DFT results

Zn4SeS2Te (space group Cm), +2.4% uniaxial strain along [100] by DD-RSH-CAM -> calculated direct gap E_g,dir 1.985 eV
Mg2PbSiP4 (space group I-4) by GGA-PBEsol -> calculated direct gap E_g,dir 1.239 eV
BaZrAsPO8 (space group Cm), ε_biax = -2.4% in the (001) plane by GGA-PBEsol -> calculated direct gap E_g,dir 4.188 eV
Al3NP2 (space group Imm2) by HSE -> calculated direct gap E_g,dir 1.088 eV
3C-silicon carbide (space group F-43m) by LC-ωPBE -> calculated direct gap E_g,dir 11.07 eV; vs experiment: smallest direct gap 6.0 eV (3C, 298 K)
In3Al3P5N (space group P3m1) by HSE -> calculated direct gap E_g,dir 0.442 eV
CsRbK4Te2H2 (space group I4/mmm), uniaxial strain ε = -4.5% along [110] by AK13 -> calculated direct gap E_g,dir 4.743 eV
YCuHfS4 (space group Imma) by HSE -> calculated direct gap E_g,dir 0.989 eV
B20 RuGe, -3% [001] uniaxial strain, lateral dimensions fixed by HSE (remark: doubtful) -> calculated direct gap E_g,dir 0.587 eV; vs experiment: unstrained RuGe (B20 cubic, P213): band gap 0.15 eV (ceramic, electrical resistivity)
In2GaAl2As5 (space group I-4m2) by TPSSh -> calculated direct gap E_g,dir 1.231 eV
Mg6SeTe5 (space group R3) by r²SCAN -> calculated direct gap E_g,dir 2.959 eV
ZrP2O6F2 (space group P-3m1) by HSE06+D3 -> calculated direct gap E_g,dir 6.095 eV
2H-WSe2 (space group P63/mmc), +3% biaxial strain in the (0001) plane by evGW@r2SCAN -> calculated direct gap E_g,dir 1.694 eV; vs experiment: unstrained WSe2 (2H, P63/mmc): smallest direct gap 1.71 eV (77 K, A exciton transition energy, exciton binding not added)
PNO (space group Cc) by GLLB-SC -> calculated direct gap E_g,dir 8.831 eV
Fr5CuO2Po (space group P4/mmm), +1.5% [110] uniaxial strain, lateral dimensions fixed by HSE -> calculated direct gap E_g,dir 1.294 eV
BaSeI (space group Immm) by r2SCAN0 -> calculated direct gap E_g,dir 3.979 eV
MgZn3Ge4As8 (space group P1), on the lattice of MgZn3Si4As8 by HSE -> calculated direct gap E_g,dir 1.303 eV
MgB2C2 (space group I4/mcm) by HSE -> calculated direct gap E_g,dir 2.043 eV
LiTiPdAl (space group F-43m) by HSE -> calculated direct gap E_g,dir 1.627 eV, direction-averaged hole mass m_h (harmonic mean) 0.916 m_e
SrCdO2 (space group R-3m) by vdW-DF-cx -> calculated direct gap E_g,dir 2.092 eV
Cu2GaBTe4 (space group I-4), +1% uniaxial strain along [100] by HSE -> calculated direct gap E_g,dir 1.828 eV
ZrSiC2 (space group P3m1) by DSH -> calculated direct gap E_g,dir 1.440 eV
SiGe3 (space group R3m), ε_biax = +1.5% in the (0001) plane by HSE -> calculated direct gap E_g,dir 0.730 eV, E_strain 5.889 meV/atom, mean biaxial stress (tension positive) 2.760 GPa
zirconium trisulfide (space group P2_1/m) by HISS+SOC -> calculated direct gap E_g,dir 2.454 eV; vs experiment: smallest direct gap 2.57 eV (ZrSe3 type, single crystal, E perpendicular to b, optical absorption)